compound & symmetry & system & theory & remark & result & observed \\
\hline
orthorhombic ordered Zr$_{2}$Se$_{0.25}$S$_{0.75}$ & Imm2, no. 44 & - & r²SCAN & - & mean density of states in a window of roughly ±0.4 eV centred on E$_{F}$ 0.509 states/eV per atom; maximum phonon frequency at Γ (simulation cell) 321.2 cm^-1; ΔH$_{mix}$ relative to Zr$_{2}$S (P63/mmc) and Zr$_{2}$Se (P63/mmc) 6.287 meV atom⁻¹ & - \\
VPd & P4/nmm & on the lattice of TaPd & HSE & - & mean density of states in a window of roughly ±0.2 eV centred on E$_{F}$ 0.794 states/eV per atom & - \\
trigonal Hf$_{2}$Zr$_{2}$C & P$\bar{3}$m1, no. 164 & - & GGA-PBEsol & - & volume 18.6 Å³ per atom & - \\
hexagonal Zr$_{3}$Ir$_{2}$CuAl$_{3}$ & P$\bar{6}$2m, no. 189 & - & r²SCAN & - & volumetric mass density 8.682 g/cm³; average nearest-neighbor distance 2.645 Å; unit-cell parameter a 7.164 Å; cell parameter along the c axis 3.453 Å; average nearest-neighbor distance at the 6-coordinate Cu site 2.504 Å & - \\
In2S2BrI & Cm & - & LDA & - & E$_{f}$ -0.83 eV per atom & - \\
tetragonal Ga$_{4}$GeBi$_{2}$Se & I$\bar{4}$2m, no. 121 & - & r²SCAN & - & mean density of states in a window of roughly ±0.2 eV centred on E$_{F}$ 0.021 states/eV per atom & - \\
tetragonal VNbMo$_{6}$ & P4/mmm, no. 123 & - & r²SCAN & - & volume 15.6 Å³ per atom & - \\
CoNi2Ga & P4/mmm & - & HSE & doubtful & volume 11.7 Å³ per atom & - \\
RuAl7 & Cmmm & - & BEEF-vdW & - & volume 15.3 Å³ per atom & - \\
rhombohedral ordered In$_{0.5}$Al$_{0.5}$P$_{0.75}$As$_{0.25}$ & R3m, no. 160 & +1.5% (0001) biaxial strain & AK13 & - & calculated bandgap 1.89 eV & - \\
HfAg5 & P4/mmm & - & optB88-vdW & - & mean density of states in a window of roughly ±0.2 eV centred on E$_{F}$ 0.547 states/eV per atom; G$_{VRH}$ 24.70 GPa; VRH Young's modulus 68.08 GPa; elastic stiffness constant C$_{11}$ 121.6 GPa; elastic stiffness constant C$_{12}$ 75.35 GPa; elastic stiffness constant C$_{13}$ 81.54 GPa & - \\
orthorhombic ordered Cd$_{0.2}$Hg$_{0.4}$Zn$_{0.4}$Te & Imm2, no. 44 & - & HSE & - & calculated minimum direct band gap 0.912 eV & - \\
orthorhombic VNi$_{3}$ & Fmmm, no. 69 & - & LDA & - & mean density of states in a window of roughly ±0.4 eV centred on E$_{F}$ 0.791 states/eV per atom & - \\
monoclinic LaPbS$_{2}$Cl & P2$_{1}$/m, no. 11 & - & GGA-PBEsol & - & volume 33.1 Å³ per atom & - \\
tetragonal ordered Ga$_{0.6}$Al$_{0.4}$N & I$\bar{4}$m2, no. 119 & 6 GPa & PET-OMAD-S (machine-learned potential) & - & orientation-averaged phonon thermal conductivity at 300 K 103.8 W/mK; lattice contribution to the thermal conductivity normal to the c axis at 300 K 124.0 W/mK; isotropic average of the lattice thermal conductivity tensor at 300 K in the absence of isotopic disorder 112.4 W/mK & Ga0.6Al0.4N (alloy, P63mc): thermal conductivity = 25 W/(m K) (300 K, 0.7 um thick HVPE film on sapphire, 3-omega) \\
monoclinic Sr$_{2}$Sb$_{2}$O$_{2}$S$_{3}$ & C2/m, no. 12 & -2.4% (001) biaxial strain & GGA-PBEsol & - & calculated bandgap 0.98 eV & unstrained Sr2Sb2O2S3 (P21/c): band gap = 2.44 eV (powder, diffuse reflectance) \\